Calculated properties

According to r2SCAN, TlCuPS3 in P21/c has a volume of 22.9 Å^3/atom.
At the r2SCAN level, La10Ge3Te3 in P-62m shows a volume of 31.4 Å^3/atom.
At the r2SCAN level, monoclinic Y6CS5 in C2/m shows a volume of 20.5 Å^3/atom.
According to r2SCAN, RbNa2Cu3P2 in R-3m has a volume of 20.3 Å^3/atom.
According to r²SCAN+U, triclinic PbCoHBP2O9 in P-1 has a volume of 11.3 Å^3/atom. In experiments on it, the volume is 11.18 Å³/atom (293 K, diffraction).
At the r²SCAN+U level, Ni2P5O15 in P2/c shows a volume of 12.0 Å^3/atom.
According to r2SCAN, Zr3Fe2Si4 in C2/m has a volume of 15.6 Å^3/atom.
At the r²SCAN+U+rVV10 level, monoclinic CsTlFeBr4 in P2_1/m shows a volume of 34.5 Å^3/atom.
According to r²SCAN+rVV10, monoclinic C11H18N4S3 in P2_1 has a volume of 9.4 Å^3/atom.
At the r2SCAN level, cubic TiTaNbRh in F-43m shows a volume of 16.1 Å^3/atom.
According to r²SCAN+rVV10, monoclinic C4H2O4N2 in P2_1/c has a volume of 9.4 Å^3/atom. Experiment gives C4H2O4N2 (P21/c) a volume of 10.12 Å³/atom (293 K, diffraction).
At the r2SCAN level, Mg2Co5GeB2 in P4/mbm shows a volume of 10.5 Å^3/atom.
According to r2SCAN, hexagonal LaNi2Cu3 in P6/mmm has a volume of 14.7 Å^3/atom.
According to r2SCAN, cubic Nb6AlSn in Pm-3 has a volume of 18.0 Å^3/atom.
At the r²SCAN+rVV10 level, Hg2O(NO3) in P21/c shows a volume of 14.7 Å^3/atom.
According to r²SCAN+rVV10, triclinic C14H6K2O18Tb2 in P-1 has a volume of 11.4 Å^3/atom. When C14H6K2O18Tb2 (P-1) is measured, the volume is 11.90 Å³/atom (293 K, diffraction).